How well do first-principles methods describe C5H12CdCl3N (Cc)?

Volume
- calculated, r2SCAN+rVV10: 10.44 Å³/atom
- lab: 11.19 Å³/atom (233 K, diffraction)